Simulation summary

DFT-HSE06 run on UNiC2 (P4/nmm) finished: theoretical E_g = 0.0 eV
r2SCAN-L run on NiAuCuIn (No. 131) finished: theoretical E_g = 0.0 eV
DFT-r2SCAN run on Ti₃N₂ (No. 167) finished: theoretical E_g = 0.0 eV
DFT-r2SCAN run on MgIn₂Se₂S₂ (No. 5) finished: volumetric mass density = 4.178 g/cm3, mean nearest-neighbour (NN) spacing = 2.497 Å, cell parameter a = 12.93 Å, unit-cell edge length b = 5.661 Å, cell length c = 5.721 Å, angle between the a and c axes of the conventional cell = 115.3 degrees
SCAN run on Zn₂Gd (No. 227) finished: theoretical E_g = 0.0 eV
DFT-r2SCAN run on Sr₃Al₂O₆ (tristrontium aluminate) (No. 139), under biaxial strain of +2.4% in the (100) plane finished: volume per atom = 13 Å3/atom
GW (G0W0 from r2SCAN) run on ReTe2Cl12 (P-1), +1.2% uniaxial strain along [001] finished: theoretical E_g = 2.6 eV
DFT-PBEsol run on BaVS₃ (barium vanadium sulfide) (No. 221), under 6 GPa pressure (remark: doubtful) finished: highest spin moment of any atom = 0.272 Bohr magnetons
DFT-HSE06 run on InAl₅PAs₅ (No. 156) (remark: doubtful: it includes the strain energy of another functional's geometry) finished: E_f = -0.6 eV/atom
vdW-DF2 run on CdScBi (No. 129) finished: N(E) within ~0.2 eV of E_F = 0.446 states/eV per atom
DFT-HSE06 run on Hf₂SnO (No. 43), under 6 GPa pressure finished: volume per atom = 17 Å3/atom
DFT-HSE06 run on In₈Ga₂AsPSb₈ (No. 21) finished: theoretical E_g = 0.2 eV
DFT-r2SCAN run on Ba₂LaNbO₆ (No. 12) (remark: doubtful) finished: hole effective mass m_h* harmonically averaged over directions = 1.638 m_0
rVV10 run on Re₂Sn₂S₇Se (No. 156) finished: softest optical mode frequency at q = 0 (negative if unstable) = 19.74 cm⁻¹
mBEEF run on Mn₂RuAuSb₂ (No. 115) finished: N(E) within ~0.2 eV of E_F = 0.563 states/eV per atom, spin polarization near the Fermi level = 10.21 %, highest spin moment of any atom = 4.063 Bohr magnetons
MACE-MPA-0 (machine-learned potential) run on Zr₂PdAu₃ (No. 99) finished: E_f = -0.7 eV/atom
PET-OMat-S (machine-learned potential) run on Hf₂TiSiC₄ (No. 156), P3m1 site ordering, fraction of unlike pairs = 10% finished: E_f = -0.2 eV/atom
r2SCAN+D3(BJ) run on C₇H₃ClN₂O₂ (No. 2), under 1.5 GPa pressure (remark: doubtful) finished: hole effective mass m_h* harmonically averaged over directions = 3.388 m_0
DFT-HSE06 run on Cu₂MnSbS₄ (No. 42), 120° magnetic spiral finished: highest spin moment of any atom = 4.236 Bohr magnetons
DFT-r2SCAN run on Nb₂Al (No. 139) finished: volumetric mass density = 6.760 g/cm3, mean nearest-neighbour (NN) spacing = 2.844 Å, cell parameter a = 3.449 Å, cell length c = 8.790 Å, average distance from the Al site to its 10 nearest neighbors = 2.862 Å [lab value: Nb2Al (P42/mnm): density = 6.895 g/cm³ (X-ray)]
MACE-MPA-0 (machine-learned potential) run on Hf3V4N7 (C2/m) finished: Hill-averaged shear modulus G_H = 86.99 GPa, VRH-averaged elastic modulus E = 229.9 GPa, polycrystalline Poisson's ratio ν (Hill average) = 0.321, aggregate compressional wave velocity V_P = 5.846 km s⁻¹, polycrystalline transverse sound velocity = 3.000 km s⁻¹, Debye temperature from elastic constants = 460.1 K
PET-OMAD-S (machine-learned potential) run on Ca₂Pt₂GaSn₃ (No. 8) (remark: without LO-TO splitting) finished: maximum zone-center phonon frequency (no LO-TO splitting) = 198 cm⁻¹
r2SCAN+SOC run on Pd5Bi (Cmme) finished: N(E) within ~0.4 eV of E_F = 0.709 states/eV per atom
DFT-HSE06 run on NpGa₃ (No. 123), +0.75% uniaxial deformation along [110] (remark: not the ground state) finished: N(E) within ~0.4 eV of E_F = 0.335 states/eV per atom, highest spin moment of any atom = 3.525 Bohr magnetons [lab value: unstrained NpGa3 (Pm-3m): ordered moment = 1.5 μB (for Np, Mössbauer spectroscopy)]